1. ordered Ta0.25Nb0.75P (Pmm2, #25): MACE-MPA-0 (machine-learned potential) frequency of the lowest Γ-point optical mode (negative values denote imaginary frequencies) 81.78 cm^-1
2. tantalum molybdenum selenide (TaMoSe4), freestanding sheet: DFT (PBEsol) density of states N(E) averaged over approximately EF ± 0.2 eV 0.580 states/eV per atom
3. ordered ZrTa0.5Nb0.5N2 (P-6m2, #187), biaxial ε∥ = +0.75%, (11-20) plane: DFT (PBEsol) volume per atom 11.2 Å³/atom
4. ZrSe2 (P-3m1): SCAN calculated energy band gap 0.29 eV; vs measured: optical gap 1.2 eV (C6 (CdI2 type), 298 K)
5. NbOS (Cmmm, #65): AM05 heat of formation -1.70 eV atom⁻¹
6. titanium orthosilicate (Cmmm, #65): DFT (PBEsol) (remark: without LO-TO splitting) maximum zone-center phonon frequency (no LO-TO splitting) 849 cm^-1
7. Bi3SbS3Te3, freestanding sheet, biaxially strained in plane by -2%: MACE-MPA-0 (machine-learned potential) E_strain 5.465 meV per atom, mean in-plane stress (σxx + σyy)/2 (negative in compression) -1.474 N/m
8. ordered Hf0.5Zr0.5O2 (I-4m2, #119): GW (G₀W₀@PBE) calculated energy band gap 5.82 eV
9. zincblende indium arsenide (F-43m, #216), biaxial ε∥ = +1%, (001) plane: PET-OMat-S (machine-learned potential) volume per atom 29.9 Å³/atom; vs measured: unstrained InAs (F-43m): volume 27.79 Å³/atom (diffraction)
10. magnesium iron oxide (MgFeO2) (Pmmm, #47), biaxial ε∥ = -0.5%, (001) plane: DFT-LDA (remark: doubtful) density of states N(E) averaged over approximately EF ± 0.4 eV 0.692 states/eV per atom
11. HfSi2Ge3 (Cm): DFT (PBEsol) (remark: doubtful: it includes the strain energy of another functional's geometry) heat of formation 0.11 eV atom⁻¹
12. Cd3SeTe2 (Imm2, #44): DFT-LDA volume per atom 31.2 Å³/atom
13. MgNa2C2O6 (R-3, #148): r2SCAN meta-GGA static dielectric constant ε0 6.7
14. gallium(III) sulfide, freestanding sheet: DFT-LDA electron affinity χ 6.15 eV
15. Bi2TiCoO6 (Fm-3m): SevenNet-l3i5 (machine-learned potential) volume per atom 12.3 Å³/atom
16. zinc germanium nitride (P3m1, #156), biaxial ε∥ = +2.4%, (10-10) plane: LAK (remark: doubtful: the gap is so narrow that the bands may be crossed or inverted) calculated energy band gap 0.06 eV; vs measured: unstrained ZnGeN2 (Pna21): band gap 3.2 eV (powder, diffuse reflectance at room temperature)